tetragonal Ga2MgTe4 (P-42m, no. 111) by PET-OMat-S (machine-learned potential) -> V/N 33.3 Å^3/atom
L12 MgAg3 by HSE06 -> V/N 17.9 Å^3/atom [expt.: volume 17.34 Å³/atom (diffraction)]